{"formula": "MgBeSe2", "sg": "No. 156", "case": "(11-20) surface, film thickness 9.7 Å", "xc": "DFT-r2SCAN", "theoretical smallest direct gap [eV]": 3.611}
{"formula": "K2HOBr", "sg": "No. 11", "case": "(010) surface, film thickness 8.4 Å", "xc": "r2SCAN+D3(BJ)-ATM", "theoretical smallest direct gap [eV]": 4.161}
{"formula": "Ca2MgO3", "sg": "No. 164", "case": "(11-20) surface, film thickness 8.1 Å", "xc": "DFT-HSE06", "theoretical smallest direct gap [eV]": 3.371}
{"formula": "RbAgH2Br4", "sg": "No. 23", "case": "(010) surface, film thickness 4.0 Å", "xc": "GW (G₀W₀@PBEsol)", "theoretical smallest direct gap [eV]": 6.622}
{"formula": "MoNCl3", "sg": "No. 2", "case": "atomically thin sheet, 2-layer", "xc": "DFT-HSE06", "theoretical smallest direct gap [eV]": 2.771}
{"formula": "LiCl", "sg": "No. 136", "case": "(110) surface, film thickness 11.6 Å", "xc": "r2SCAN+D4", "theoretical smallest direct gap [eV]": 4.876, "observed": "bulk LiCl (Fm-3m): band gap = 9.5 eV (approximate, exciton absorption not clearly separated, optical absorption)"}
{"formula": "MgY2GeO6", "sg": "R-3", "xc": "HISS", "theoretical smallest direct gap [eV]": 7.898}
{"formula": "FeSeO", "sg": "No. 14", "xc": "DFT-HSE06", "theoretical smallest direct gap [eV]": 2.478}
{"formula": "LiLuTe2", "sg": "No. 164", "xc": "DFT-HSE06", "theoretical smallest direct gap [eV]": 2.726, "hole mass (harmonic mean over directions) [m_e]": 0.299}
{"formula": "Ba3GeO", "sg": "No. 62", "xc": "DFT-r2SCAN", "theoretical smallest direct gap [eV]": 0.530, "observed": "optical gap = 0.58 eV (at an unstated temperature, by diffuse reflectance, on a polycrystal)"}
{"formula": "BaSrPBr", "sg": "No. 160", "case": "(11-20) surface, film thickness 4.5 Å", "xc": "DFT-HSE06", "theoretical smallest direct gap [eV]": 1.893}
{"formula": "pyrite NaO2", "case": "(001) surface, film thickness 10.9 Å", "xc": "DFT-PBEsol", "theoretical smallest direct gap [eV]": 0.648}
{"formula": "Pb2CdS3", "sg": "Imm2", "xc": "SCAN+rVV10", "theoretical smallest direct gap [eV]": 1.440}
{"formula": "Sr3Cd2P4", "sg": "No. 12", "case": "(010) surface, film thickness 4.3 Å", "xc": "HSEsol", "theoretical smallest direct gap [eV]": 0.889}
{"formula": "MgCd3S3Se", "sg": "No. 156", "case": "(11-20) surface, film thickness 4.1 Å", "xc": "DFT-r2SCAN", "theoretical smallest direct gap [eV]": 2.944}
{"formula": "KAgSe", "sg": "No. 129", "case": "(100) surface, film thickness 13.3 Å", "xc": "DFT-HSE06", "theoretical smallest direct gap [eV]": 1.401}
{"formula": "SiGe", "sg": "No. 51", "case": "(100) surface, H-terminated 7.8 Å slab", "xc": "HSEsol+SOC", "theoretical smallest direct gap [eV]": 1.690}
{"formula": "InGaS3", "sg": "Cmc21", "case": "sheet, 1 layer", "xc": "HSE06+D3(BJ)", "theoretical smallest direct gap [eV]": 3.219, "observed": "bulk InGaS3 (P61): band gap = 2.73 eV (imaging spectroscopic ellipsometry)"}
{"formula": "B-Ta2O5", "sg": "C2/c", "xc": "DFT-HSE06", "theoretical smallest direct gap [eV]": 4.840, "observed": "Ta2O5 (Amm2): band gap = 4.0 eV (powder, diffuse reflectance)"}
{"formula": "GaNbO4", "sg": "No. 13", "case": "(001) surface, film thickness 7.4 Å", "xc": "r2SCAN+D3(BJ)-ATM", "theoretical smallest direct gap [eV]": 3.087}
{"formula": "Bi2Sb4S4Te5", "sg": "Cm", "case": "sheet, 1 layer", "xc": "HSE06+D3(BJ)", "theoretical smallest direct gap [eV]": 1.108, "hole mass (harmonic mean over directions) [m_e]": 0.296}
{"formula": "Ca2Ta2O7", "sg": "No. 12", "case": "(110) surface, film thickness 10.9 Å", "xc": "HSE12+SOC", "theoretical smallest direct gap [eV]": 6.113}
{"formula": "AgNCO", "sg": "P21/m", "case": "sheet, 1 layer", "xc": "rVV10", "theoretical smallest direct gap [eV]": 3.254}
{"formula": "Ag2SnSe2Te", "sg": "Cmc21", "case": "(010) surface, 7.5 Å film", "xc": "HISS", "theoretical smallest direct gap [eV]": 1.872}
{"formula": "GaTaO4", "sg": "No. 12", "xc": "HSE12s", "theoretical smallest direct gap [eV]": 5.814}
{"formula": "stannite Cu2HgGeS4", "sg": "No. 121", "xc": "HSE12", "theoretical smallest direct gap [eV]": 1.449, "observed": "Cu2HgGeS4 (high-temperature orthorhombic, Pmn21): band gap = 1.6 eV"}
{"formula": "RhSbO4", "sg": "No. 14", "case": "(010) surface, film thickness 9.2 Å", "xc": "DFT-PBEsol", "theoretical smallest direct gap [eV]": 0.287}
{"formula": "Zn3Se2Te", "sg": "No. 9", "case": "(010) surface, film thickness 6.1 Å", "xc": "HSE12", "theoretical smallest direct gap [eV]": 3.211}
{"formula": "ReSeTe", "sg": "No. 2", "xc": "r2SCAN+D3(BJ)", "theoretical smallest direct gap [eV]": 1.029}
{"formula": "Rb2KCoH6", "sg": "No. 225", "case": "(110) surface, film thickness 11.7 Å", "xc": "HISS", "theoretical smallest direct gap [eV]": 3.868}
{"formula": "KAg2VO4", "sg": "I-42m", "xc": "HISS", "theoretical smallest direct gap [eV]": 3.758}
{"formula": "BaAl2Te4", "sg": "P4/nbm", "case": "(100) surface, 8.4 Å film", "xc": "DFT-HSE06", "theoretical smallest direct gap [eV]": 2.941}